HfTiN (Cmmm), -2% biaxial strain in the (100) plane by optB88-vdW -> density of states within about 0.2 eV of the Fermi level 0.453 states/eV per atom, energy relative to the unstrained cell 16.49 meV/atom, mean in-plane stress, positive in tension -10.14 GPa
Hf3GeO8 (C2/m) by DFT (PBEsol) -> mean distance from the Hf site to its 6 nearest neighbours 2.070 Å
inverse perovskite Ti3InN, at 1.5 GPa by DFT (PBEsol) -> lattice constant a 4.139 Å, density 6.382 g/cm³, mean distance to the nearest neighbour 2.241 Å, mean distance from the In site to its 12 nearest neighbours 2.926 Å; vs observed: Ti3InN (Pm-3m) at ambient pressure: a = 4.19 Å (powder); Ti3InN (cubic, Pm-3m) at ambient pressure: density = 6.15 g/cm³ (X-ray density)
In2SeS (P-6m2) by PBE+D3(BJ) -> formation energy -0.53 eV per atom
rhombohedral BTO, +1.6% uniaxial strain along [0001], other dimensions held by CHGNet 0.3.0+D3(BJ) (machine-learned potential) -> energy relative to the unstrained cell 2.500 meV/atom, uniaxial stress, positive in tension 3.422 GPa
GeSiCSn (R3m), -1% uniaxial strain along [0001] by MACE-MPA-0 (machine-learned potential) -> volume 18.8 Å³ per atom
CaSrZr2O6 (Cmmm) by SevenNet-0+D3(BJ) (machine-learned potential) -> volume 13.8 Å³ per atom
TiNbGe2Si2 (C2), +0.8% biaxial strain in the (100) plane by revPBE -> density of states within about 0.2 eV of the Fermi level 0.303 states/eV per atom
6H-silicon carbide (P6_3mc), started as P63mc by revPBE -> shear modulus (Hill average) 189.0 GPa, Young's modulus (Hill average) 436.5 GPa, elastic constant C11 485.2 GPa, elastic constant C12 101.2 GPa, elastic constant C13 47.95 GPa; vs observed: shear modulus = 195 GPa (α (mainly 6H), ceramic, hot-pressed, Al-based sintering aid, ultrasonic wave speeds), Young's modulus = 450 GPa (α (6H)), C11 = 501 GPa (6-layer polytype, single crystal, 300 K), C12 = 95 GPa (6H, single crystal), C13 = 52 GPa (6-layer polytype, single crystal, 300 K)
Mg2ZnO3 (P3m1), -0.8% biaxial strain in the (0001) plane by DFT-LDA -> electron effective mass 0.33 electron masses
cobalt(II) chloride, ultrathin sheet, +0.75% uniaxial strain along a shortest lattice vector by PW91 -> magnetic moment 1.00 μB per atom
Sc4AlN5 (R-3m) by PET-OMAD-S (machine-learned potential) -> bulk modulus 209 GPa
wurtzite gallium phosphide by DFT (PBE) -> volume 20.8 Å³ per atom; vs observed: GaP (F-43m): volume = 20.24 Å³/atom (diffraction)
magnesium telluride (Fm-3m), -2% uniaxial strain along [111] by PBE+D3(BJ) -> energy relative to the unstrained cell 2.558 meV/atom, uniaxial stress, positive in tension -1.599 GPa
Sn4Ge4Te9S3 (P1), -4.5% uniaxial strain along [100], other dimensions held by DFT-LDA (remark: doubtful: it includes the strain energy of another functional's geometry) -> energy relative to the unstrained cell -12.61 meV/atom
Al2PAs (R3m) by DFT (r2SCAN) (remark: without LO-TO splitting) -> highest zone-center phonon 421 cm⁻¹
MgZnSe2 (R3m) by DFT (PBEsol) -> bulk modulus 55 GPa
Ni2GeSi (P21/m) by DFT (PBE) -> formation energy -0.40 eV per atom
CdSbS2Br (C2/m), -1.5% uniaxial strain along [100] by DFT-LDA -> calculated band gap 1.33 eV
HfNbAlC (P-6m2) by SCAN -> calculated band gap 0.00 eV
FeF2 (P42/mnm) by PBE+U -> calculated smallest direct gap 2.526 eV
Y3Pt2Ga9 (Immm), -0.5% biaxial strain in the (100) plane by PET-MAD-S 1.6 (machine-learned potential) -> energy relative to the unstrained cell 0.500 meV/atom, mean in-plane stress, positive in tension -0.891 GPa
CoPd3 (P4/mmm) by DFT (PBEsol) -> lattice constant a 3.130 Å, lattice constant c 5.651 Å, density 11.35 g/cm³, mean distance to the nearest neighbour 2.602 Å, shortest distance from Pd to its first shell of neighbours 2.577 Å, longest distance from Pd to its first shell of neighbours 3.130 Å
PtInGa (F-43m) by DFT (PBEsol) (remark: without LO-TO splitting) -> highest zone-center phonon 162 cm⁻¹